| compound | space group | case | theory | result | experiment |
|---|---|---|---|---|---|
| strontium disulfide | I4/mcm, tetragonal | - | r2SCAN | calculated band gap Eg 1.70 eV | SrS2 (C2/c): band gap = 2.47 eV (nanostructure, diffuse reflectance) |
| NaTi2BiO6 | R3, rhombohedral | - | PBEsol | average volume per atom 11.6 Å3/atom | - |
| LaPbSbO6 | P312, trigonal | +2% biaxial strain in the (11-20) plane | PET-MAD-S 1.6 (machine-learned potential) | strain energy Es 6.098 meV per atom; avg. in-plane stress (+ = tension) 3.177 GPa | - |
| NiIr5 | P-6m2, hexagonal | - | PET-OMat-S (machine-learned potential) | average volume per atom 14.0 Å3/atom | - |
| Ti2TaW5 | C2/m, monoclinic | +4.5% biaxial strain in the (001) plane | r2SCAN+SOC | average volume per atom 16.9 Å3/atom | - |
| Ta2VCo2Ru | C2/m, monoclinic | - | HSE06 | calculated band gap Eg 0.00 eV | - |
| Cd6Te3S2Se | Cm, monoclinic | - | HSE06 | average volume per atom 30.7 Å3/atom | - |
| Ni2In | Fd-3m, cubic | - | PBEsol+DMFT | largest screened d-shell local moment in the paramagnetic phase 0.181 μ_B; largest instantaneous d-electron local moment 1.013 μ_B; quasiparticle mass enhancement 1.707 | - |